Simulation summary

Formula, Symmetry, System, lab value, Theory, Remark, Result
MnIrCoGe, F-43m, P = 12 GPa, -, PBEsol+DMFT, -, largest lasting moment of a d shell in the paramagnet 3.492 μB; largest instantaneous moment of a d shell 3.658 μB
Ba2Ag, I4/mmm, -, -, HSE, without LO-TO splitting, highest zone-center phonon 87 cm⁻¹
RbLi2InBr4Cl2, P-1, -, -, r²SCAN, doubtful, hole mass (harmonic mean over directions) 1.980 m_e
LaHTeSe, Pm, -, -, PET-MAD-S 1.6+D3(BJ) (machine-learned potential), -, lowest optical phonon at the zone centre (negative if imaginary) 46.06 cm⁻¹
SrPtMg2Si, I4mm, -, -, HSE, -, computed band gap 0.0 eV
titanium monoselenide, P4/mmm, -, TiSe (P63/mmc): volume 17.06 Å³/atom (diffraction), GGA-PBEsol, -, volume 16 Å³ per atom
Zn3Se2Te, I-4m2, -, -, GGA-PBEsol, doubtful, mean electronic relative permittivity 8.231; mean lattice thermal conductivity at 300 K 11.39 W/(m K); lattice thermal conductivity across the c axis at 300 K 12.70 W/(m K); mean lattice thermal conductivity at 300 K with a single isotope of each element 11.83 W/(m K); long-wavelength refractive index (mean over directions) 2.869
LaPdMnGe2, I-4m2, biaxially strained by +2% in the (110) plane, -, HSE, -, computed band gap 0.0 eV
CaTa2O6, C2/m, -, -, HSE06+BSE, -, binding energy of the lowest direct exciton 1.056 eV; energy of the lowest bright exciton 5.241 eV; refractive index at 589 nm with excitons 2.051
Cs2PbCl2At2, I4/mmm, -, -, BEEF-vdW, -, bulk modulus 12 GPa
Hf2AgNi3Al2, P-4m2, -, -, HSE, -, computed band gap 0.0 eV
WTiSi4, P4/nmm, -, -, GGA-PBEsol, -, phonon-limited resistivity at 300 K 33 μΩ cm